First-principles data

## zinc-blende magnesium telluride, at 4.5 GPa
HSE06 results
calculated electronic band gap: 3.41 eV
observed: MgTe (F-43m) at ambient pressure: band gap = 3.6 eV

## Ba2AgAl [R3m]
PBEsol results
Debye temperature (elastic): 119.0 K

## RbCO [I4/mmm]
r²SCAN results
remark: doubtful
reciprocal of the direction-averaged inverse hole effective mass: 2.766 m₀

## BaWAs3 [C2/m]
r²SCAN results
ΔE_f: -0.36 eV per atom

## Ni6BBi2 [Fm-3m], -1% uniaxial strain along [110]
r²SCAN results
density: 11.07 g/cc
average nearest-neighbor distance ⟨d_NN⟩: 2.139 angstrom
shortest B nearest-neighbour distance: 1.972 angstrom
maximum distance from B to its first-shell neighbors: 1.973 angstrom
mean lateral strain ε_lat: 0.445 %

## Mn2CoInN [P4/mmm], +1% biaxial strain in the (001) plane
PBEsol results
out-of-plane strain normal to (001): -0.871 %

## Cs2InBiI6 [Fm-3m], +3% biaxial strain in the (111) plane
GW (G0W0@r2SCAN) results
calculated electronic band gap: 1.45 eV

## PtAg2Sn4 [C2/m]
r²SCAN results
bulk modulus K: 76 GPa

## Ca2CoAu3 [C2/m]
HSE06 results
magnetic moment: 0.00 μ_B/atom

## ZnTiH6 [R-3m]
LDA results
density of states within about 0.2 eV of the Fermi energy: 0.338 states/eV per atom

## ZrSnSe2S2 [P-4], at 3 GPa
LDA results
average electron effective mass: 0.61 m₀

## CaCu2Te2 [P-3m1]
SevenNet-0 (machine-learned potential) results
remark: without LO-TO splitting
highest optical phonon frequency at Γ: 154 1/cm

## TaNbN2 [P3m1]
PBEsol results
density of states within about 0.2 eV of the Fermi energy: 0.251 states/eV per atom

## FeSi-type ruthenium monosilicide, +0.75% biaxial strain in the (111) plane
r²SCAN results
strain energy per atom: 2.109 meV atom⁻¹
mean in-plane stress (negative in compression): 3.430 GPa

## HfCoNi4 [F-43m]
PET-OMat-S (machine-learned potential) results
ΔE_f: -0.27 eV per atom

## Ca2CrAs3 [P-1]
GAM results
remark: doubtful: it relaxed to a cell whose proportions differ from the given one's by over 8%
V/N: 24.2 Å3/atom

## SrPbMo2O8 [I-4]
revTPSS results
average electron effective mass: 1.55 m₀

## TaIr3Al2 [P4/mmm]
PET-MAD-S 1.6 (machine-learned potential) results
elastic stiffness c44: 127.8 GPa
Poisson's ratio ν_H in the Hill approximation: 0.264
polycrystalline P-wave velocity: 4.966 km s⁻¹
transverse sound velocity v_t of the polycrystalline aggregate: 2.813 km s⁻¹
Debye temperature (elastic): 383.4 K

## BaCu2SiSe4 [I222], -0.8% uniaxial strain along [100]
SevenNet-0 (machine-learned potential) results
V/N: 25.5 Å3/atom

## BeAg2GeSe4 [Aem2]
PBEsol+D3(BJ) results
remark: doubtful: it includes the strain energy of another functional's geometry
ΔE_f: -0.16 eV per atom

## Pt5ZnP [P4/mmm], at 2.5 GPa
PET-OMAD-S (machine-learned potential) results
V/N: 14.6 Å3/atom

## ZnZrPd2 [P63/mmc], on the lattice of MgZrPd2
r²SCAN results
density of states within about 0.2 eV of the Fermi energy: 0.560 states/eV per atom
modulus of rigidity (Hill average): 36.48 GPa
E_VRH: 99.17 GPa
elastic stiffness c11: 170.8 GPa
elastic stiffness c12: 91.28 GPa
elastic stiffness c13: 82.18 GPa

## Ti3Fe2Co [Cm]
PBEsol+DMFT results
largest paramagnetic-state d-shell local moment at long times: 0.969 μ_B
maximum equal-time d-shell moment: 1.994 μ_B
QP mass enhancement: 1.843

## Ag8Ni [I4/mmm], +3% biaxial strain in the (001) plane
r²SCAN results
strain energy per atom: 5.563 meV atom⁻¹
mean in-plane stress (negative in compression): 1.602 GPa

## Rh2Mg2Sn [P-3m1]
PBEsol results
elastic stiffness c33: 160.3 GPa
elastic stiffness c44: 37.23 GPa
Poisson's ratio ν_H in the Hill approximation: 0.313
polycrystalline P-wave velocity: 4.934 km s⁻¹
transverse sound velocity v_t of the polycrystalline aggregate: 2.575 km s⁻¹
Debye temperature (elastic): 326.1 K

## chalcopyrite silver indium ditelluride
HSEsol results
calculated electronic band gap: 0.87 eV
observed: band gap = 0.95 eV (chalcopyrite, thermal gap at 0 K)

## Hf3Ge2 [P4/mbm], at 5 GPa
PBEsol results
density of states within about 0.2 eV of the Fermi energy: 0.671 states/eV per atom

## FeWP2 [P-6m2]
PBEsol results
energy relative to the P63/mmc ordering: 54.72 meV atom⁻¹

## corundum-type vanadium trioxide [R-3c], -1% biaxial strain in the (11-20) plane
PBEsol+SOC results
density of states within about 0.2 eV of the Fermi energy: 0.720 states/eV per atom
largest atomic spin magnetic moment: 1.160 μ_B
maximum absolute site-resolved orbital moment m_orb: 0.020 μ_B
observed: unstrained V2O3 (R-3c): ordered moment = 1.2 μB (for V)

## ErPdO2 [R-3m]
SevenNet-0 (machine-learned potential) results
elastic stiffness c44: 12.24 GPa
Poisson's ratio ν_H in the Hill approximation: 0.396
polycrystalline P-wave velocity: 4.399 km s⁻¹
transverse sound velocity v_t of the polycrystalline aggregate: 1.827 km s⁻¹
Debye temperature (elastic): 243.5 K

## C10Br8N2 [P21/c], at 1 GPa
r2SCAN+D3(BJ) results
average electron effective mass: 2.06 m₀

## Mg2Sc6O [Fm-3m]
r²SCAN results
density of states within about 0.2 eV of the Fermi energy: 0.936 states/eV per atom